First-principles data

- Ca2CoTeO6 (010) surface (P2_1/c, no. 14), thickness t = 5.6 Å: rMS-RPBEl ionisation energy 5.01 eV
- La8As3P3N (R-3m, no. 166): DFT (r2SCAN) average DOS within approximately ±0.4 eV of the Fermi level 0.547 states/eV per atom
- Nb2WVS8 (Pmm2, no. 25), neutral vacancy on the Nb sublattice (site 2 of 2), 24 atoms/cell: DFT (PBEsol) (remark: doubtful: the cell, or its vacuum, may be too small for this result) average DOS within approximately ±0.4 eV of the Fermi level 0.437 states/eV per atom, total magnetic moment per cell 0.000 Bohr magnetons
- RbCuTe3 (C2/c, no. 15): DFT (PBEsol) volume per atom 31.6 Å³/atom
- Heusler NbCo2Al: DFT (r2SCAN) average DOS within approximately ±0.2 eV of the Fermi level 0.208 states/eV per atom, mean Fermi velocity ⟨vF⟩ 4.518 10⁵ m/s, spin polarization ratio near the Fermi energy 99.98 %, largest local magnetic moment (spin contribution) 1.166 Bohr magnetons; vs expt.: ordered moment = 0.67 μB (for Co)
- InGaSSe (Pmn2_1, no. 31): hybrid DFT (HSE06) (remark: doubtful: it includes the strain energy of another functional's geometry) formation energy per atom -0.59 eV atom⁻¹
- CsNa2Bi (Pmmn, no. 59): DFT (LDA) B0 13 GPa
- dizirconium silicide (Zr2Si) (I4/mcm, no. 140), substitutional Mo impurity at the Si site, site fraction 1/8: DFT (PBEsol) average DOS within approximately ±0.4 eV of the Fermi level 0.760 states/eV per atom
- URh2Ge2 (P4/nmm, no. 129): DFT (PBEsol) (remark: not the ground state) volume per atom 17.1 Å³/atom
- Sc8Sn4S15N (I4/mmm, no. 139): DFT (PBEsol) (remark: doubtful: the average over energy may be far from the value at the Fermi level itself, and can even change the other way) average DOS within approximately ±0.4 eV of the Fermi level 0.290 states/eV per atom
- tetragonal LaVO4 (I41/amd): DSH calculated widest gap in the density of states around EF 6.173 eV, calculated energy gap between occupied and unoccupied states 6.173 eV; vs expt.: LaVO4 (P21/c): optical gap = 3.4 eV (roughly, from a Tauc plot that assumes an indirect gap, at room temperature, by diffuse reflectance, on a polycrystal)
- Sc10Ge3Te3 (P31m, no. 157), substitutional Al impurity at the Ge site, site fraction 1/9: r²SCAN+SOC average DOS within approximately ±0.4 eV of the Fermi level 0.755 states/eV per atom